At the PBEsol+D3 level, a sheet of Sb4Se3Te3 (remark: doubtful) shows a CBM depth below vacuum of 4.70 eV. At the GGA-PBEsol level, a (001)-oriented film of Fe (about 14 Å thick, with Cu for the outermost Fe) (remark: doubtful) shows a N(E) within ~0.2 eV of EF of 1.220 states/eV per atom, a spin polarization near the Fermi level of -26.32 % and a largest on-site spin moment of 1.878 μ_B. In experiments on SrTiO3 (Pm-3m), the band gap is 3.2 eV (298 K). According to GGA-PBEsol, cubic SrTiO3 has a calculated electronic band gap of 1.89 eV. At the GGA-PBE level, Al1 In2 N3 [Cmc21] shows a calculated maximum gap around the Fermi energy of 0.508 eV and a calculated gap between the highest occupied and lowest unoccupied levels of 0.508 eV. According to GGA-PBEsol, Al substituting for Mg (site 2 of 3) in Mg6ZnS7 [R-3m] (5.56% Al) has a lattice parameter a of 3.649 Å, a length of lattice vector c of 62.37 Å, an average nearest-neighbor distance at the 6-coordinate dopant site of 2.492 Å and a relative change in volume per atom of -0.095 %. At the GGA-PBEsol level, the (100) surface of ScNi2Si2 [I4/mmm] (7.6 Å film) shows a N(E) within ~0.2 eV of EF of 0.719 states/eV per atom. At the GGA-PBEsol level, K1 O1 S1 Y1 [Pmm2] shows an ε∞ (isotropic average) of 3.543 and a n_avg (long-wavelength limit, mean over directions) of 1.882. In experiments on Ag (Fm-3m), the mean surface energy is 1.14 J/m² (crystal-vapor). According to r²SCAN, the (001) face of Ag (10.1 Å film) has a surface energy γ of 0.99 J m-2. At the GGA-PBEsol level, the (010) surface of MgCdZn2O4 [Amm2] (7.9 Å film) (remark: doubtful: the gap is so narrow that the bands may be crossed or inverted) shows a calculated direct band gap of 0.042 eV. According to rev-vdW-DF2, a neutral Nb-on-Ta antisite (site 3 of 5) in Ta5NbN6 [Pm] (24-atom cell) (remark: doubtful) has a N(E) within ~0.4 eV of EF of 0.117 states/eV per atom. According to SevenNet-0 (machine-learned potential), Mo2 Si6 W1 [C222] has a wavenumber of the lowest-lying optical phonon at the Brillouin zone centre (negative if imaginary) of 82.60 cm-1. When the (001) surface of Cl1 K1 (Fm-3m) is measured, the surface energy is 0.11 J/m² (single crystal, (001) face, 298 K, in air, cleavage). At the MACE-MPA-0+D3(BJ) (machine-learned potential) level, the (001) face of Cl1 K1 (18.7 Å film) shows a surface energy γ of 0.24 J m-2. At the revPBE+D3(BJ) level, B2 C14 Cs1 Rb1 [Imm2] shows a ΔE_mix vs. Amm2 CsBC7 and Amm2 RbBC7 of 1.284 meV atom⁻¹. According to r²SCAN, the (010) face of ordered InSb0.5As0.5 [Cm] (13.4 Å film) has a CBM depth below vacuum of 4.03 eV. At the HSE level, In substituting for Sn in a sheet of SnO2 (14.3% In) shows a calculated maximum gap around the Fermi energy of 3.534 eV, a calculated gap between the highest occupied and lowest unoccupied levels of 0.000 eV, a total spin magnetic moment of the cell of 1 μ_B and a largest on-site spin moment of 0.146 μ_B. Experiment gives Al4C3 (R-3m) a band gap of 2.3 eV (single crystal, optical absorption). According to rev-vdW-DF2, rhombohedral Al4C3 has a calculated electronic band gap of 1.36 eV. According to r²SCAN, Ge2 Pd3 Pt1 Si2 [Cmc21] has an E_form of -0.50 eV/atom. According to PET-OMat-S (machine-learned potential), the neutral Va(W) defect in S4 Ta1 W1 [P-6m2] (24-atom cell, from the pure elements) (remark: doubtful: it includes the strain energy of another functional's geometry) has a ΔEf of 6.06 eV. According to r²SCAN, the neutral Va(F) defect in matlockite-type BaFCl [P4/nmm] (24-atom cell) has a total spin magnetic moment of the cell of 0.999 μ_B and a largest on-site spin moment of 0.031 μ_B. At the LDA level, a 2D sheet of Mo1 Se1 Te1 [Pmn21] (2 layers) (remark: doubtful) shows a WF of 4.59 eV. According to GGA-PBEsol, the Cu(Co) defect in Al6 Co1 [I4/mmm] (1 in 5) has a lattice parameter a of 2.797 Å, a length of lattice vector c of 26.61 Å, an average nearest-neighbor distance at the 8-coordinate dopant site of 2.510 Å and a relative change in volume per atom of 0.692 %. According to rSCAN, Be1 S3 Zn2 [P3m1] has a calculated electronic band gap of 3.38 eV. At the PET-OMat-S (machine-learned potential) level, the Al(Ga) defect in Cu1 Ga1 Se2 [P3m1] (1 in 9) shows an energy of substitution of -0.53 eV. According to GGA-PBEsol, the (010) face of ordered Hf0.5Ti1.5N [Amm2] (3.5 Å film) has a WF of 3.82 eV.